Formula; Space group; System; measured; Functional; Atomic volume [Å^3/atom]
ZrNi4Ag; F-43m; -; -; EAM (force field); 13.3
CuScOSe; P4/nmm, tetragonal; -; -; PET-OMat-S (machine-learned potential); 15.1
VZnCuO4; Cmcm, orthorhombic; -; -; r²SCAN+D3(BJ); 10.8
GeSiO4; I41md; -1% uniaxial strain along [110]; -; PET-OMat-S+D3(BJ) (machine-learned potential); 8.7
PtRh2Sc3; P4/mmm, tetragonal; -; -; PET-MAD-S 1.6 (machine-learned potential); 16.9
inverse spinel magnesium orthotitanate; Imma, orthorhombic; -; -; PET-MAD-S 1.6 (machine-learned potential); 10.7
CdSe; Fm-3m; -1% biaxial strain in the (001) plane; unstrained CdSe (P63mc): volume 28.05 Å³/atom (diffraction); optB88-vdW; 23.3
Rh2TiHfBa2P4; C222, orthorhombic; -; -; mBEEF; 21.4